First-principles data

| formula | space group | method | r2SCAN+SOC band gap [eV] | measured |
|---|---|---|---|---|
| Na4PbCl6 | #63 | r2SCAN with spin–orbit coupling | 3.77 | - |
| Nb2RuPdSn2 | #122 | r2SCAN with spin–orbit coupling | 0.73 | - |
| CaGa2O4 | Ama2 | r2SCAN with spin–orbit coupling | 3.26 | - |
| C11H12Cl2N6O | #2 | r2SCAN with spin–orbit coupling | 3.12 | - |
| Sr2YSbO6 | P21/c | r2SCAN with spin–orbit coupling | 4.80 | - |
| RbZnAuS2 | #67 | r2SCAN with spin–orbit coupling | 1.91 | - |
| C5H5BF3NO | #2 | r2SCAN with spin–orbit coupling | 2.73 | - |
| RbTl2Ga3F12 | #166 | r2SCAN with spin–orbit coupling | 5.52 | - |
| Pb2V2O5(SeO3)2 | #2 | r2SCAN with spin–orbit coupling | 2.63 | Pb2V2O5(SeO3)2 (triclinic): band gap 2.39 eV |
| BaB4O6F2 | #14 | r2SCAN with spin–orbit coupling | 7.34 | - |
| InTaF6 | #166 | r2SCAN with spin–orbit coupling | 3.95 | - |
| CsLi2NbS4 | #121 | r2SCAN with spin–orbit coupling | 2.36 | - |
| Ta3SeBr4Cl3 | #156 | r2SCAN with spin–orbit coupling | 1.04 | - |
| CsK5I6 | #12 | r2SCAN with spin–orbit coupling | 4.28 | - |
| YSc2AlS6 | #146 | r2SCAN with spin–orbit coupling | 2.12 | - |
| C19H15NO4 | #2 | r2SCAN with spin–orbit coupling | 2.88 | - |
| C10H13NO | #1 | r2SCAN with spin–orbit coupling | 4.33 | - |
| Ca2GeP2 | #36 | r2SCAN with spin–orbit coupling | 0.40 | - |
| C14H14ClN3O2 | #4 | r2SCAN with spin–orbit coupling | 3.03 | - |
| C8H17N3O5 | #4 | r2SCAN with spin–orbit coupling | 5.17 | - |
| GaI2 | C2/m | r2SCAN with spin–orbit coupling | 1.76 | - |
| RaCa4Te5 | #12 | r2SCAN with spin–orbit coupling | 1.67 | - |
| LiBC4O8 | #62 | r2SCAN with spin–orbit coupling | 3.92 | - |
| CdGaF5·7H2O | #2 | r2SCAN with spin–orbit coupling | 5.28 | - |
| CaBi2O3(TeO3) | R3 | r2SCAN with spin–orbit coupling | 2.07 | - |
| RbCuCdSe2 | Cmme | r2SCAN with spin–orbit coupling | 1.97 | - |
| Ag2SiTe3 | #14 | r2SCAN with spin–orbit coupling | 0.69 | - |
| BSF | #11 | r2SCAN with spin–orbit coupling | 3.29 | - |
| CsPO2S | #14 | r2SCAN with spin–orbit coupling | 4.89 | - |
| CsNaWS4 | #11 | r2SCAN with spin–orbit coupling | 2.09 | - |
| MoTe2 | P-6m2 | r2SCAN with spin–orbit coupling | 0.93 | MoTe2 (2H, P63/mmc): band gap 0.88 eV (300 K, infrared measurement at ambient conditions) |
| Sr4N2Te | #63 | r2SCAN with spin–orbit coupling | 0.60 | - |